Simulation summary

Ti4Fe3Co (Im-3m) / DFT-r2SCAN / V/N: 13.1 Å3/atom
orthorhombic SnZr₃O₈ (Pmmm) / DFT-HSE06 / V/N: 12.6 Å3/atom
rhombohedral Ti₂ScB₄C (R-3m) / DFT-r2SCAN / V/N: 9.5 Å3/atom
orthorhombic VMg₂O₃ (Fddd) / r2SCAN+U / V/N: 9.6 Å3/atom
HfZrN2 (I41/amd) / DFT-r2SCAN / V/N: 11.8 Å3/atom
orthorhombic ZnMgBr₄ (Cmcm) / DFT-r2SCAN / V/N: 27.4 Å3/atom
MgCdInAsSe2 (P3m1) / DFT-r2SCAN / V/N: 27.9 Å3/atom
tetragonal Mo₃V₂H (I-4m2) / DFT-PBEsol / V/N: 12.4 Å3/atom
orthorhombic aluminum(III) oxide (Al₂O₃) (Pnma) / DFT-HSE06 / V/N: 9.3 Å3/atom [observed: Al2O3 (R-3c): volume 8.47 Å³/atom (diffraction)]
monoclinic HfCuTlTe₃ (P2₁/m) / r2SCAN+rVV10 / V/N: 28.7 Å3/atom
monoclinic LaSbS₃ (P2₁/m) / r2SCANh / V/N: 24.8 Å3/atom
Ti3In (Pm-3n) / DFT-r2SCAN / V/N: 18.1 Å3/atom
orthorhombic BeZnS₂ (Pmm2) / DFT-HSE06 / V/N: 17.0 Å3/atom
orthorhombic Mo₂VTa₃Si₁₂ (C222) / DFT-r2SCAN / V/N: 13.7 Å3/atom
GdBa₂SbO₆ double perovskite / DFT-r2SCAN / V/N: 15.3 Å3/atom
orthorhombic BeZn₂Se₃ (Cmc2₁) / r2SCAN+rVV10 / V/N: 20.5 Å3/atom
tetragonal ReErO₅ (I-4) / PBE0 / V/N: 19.0 Å3/atom
tetragonal Ga₂BaLi₂O₂N₂ (P4₂/m) / DFT-r2SCAN / V/N: 12.3 Å3/atom
tetragonal Co₆FeMn (P4/mmm) / DFT-r2SCAN / V/N: 11.3 Å3/atom
monoclinic lutetium disilicate (Lu₂Si₂O₇) (P2₁/c) / DFT-r2SCAN / V/N: 12.4 Å3/atom [observed: Lu2Si2O7 (C2/m): volume 12.51 Å³/atom (293 K, diffraction)]
tetragonal Be₂ZnHgS₄ (I-42m) / DFT-r2SCAN / V/N: 18.2 Å3/atom
monoclinic PtPdSe₃ (P2/c) / r2SCAN+rVV10 / V/N: 23.5 Å3/atom
tetragonal PdBe₃Te₄ (P-4m2) / r2SCAN+rVV10 / V/N: 23.4 Å3/atom
La5Ge3N (P63/mcm) / DFT-r2SCAN / V/N: 26.6 Å3/atom
triclinic VNiO₃ (P-1) / r2SCANh / V/N: 9.7 Å3/atom
orthorhombic germanium ditelluride (GeTe₂) (Pna2₁), treated as non-magnetic / r2SCAN+rVV10 / V/N: 33.4 Å3/atom
triclinic Be₅ZnMg₆Si₆O₂₄ (P1) / DFT-r2SCAN / V/N: 10.7 Å3/atom
CdI2-type titanium(IV) telluride / optB86b-vdW / V/N: 26.5 Å3/atom [observed: volume 26.76 Å³/atom (diffraction)]
Nb3Ag (Pm-3n) / r2SCAN+rVV10 / V/N: 17.7 Å3/atom
rhombohedral Be₃MgB₂N₂ (R3m) / DFT-r2SCAN / V/N: 7.8 Å3/atom
orthorhombic HgAsP (C222₁) / r2SCAN+rVV10 / V/N: 23.7 Å3/atom
Rb2Ba2Mg7Ga4F24 (Fd-3m) / DFT-r2SCAN / V/N: 13.5 Å3/atom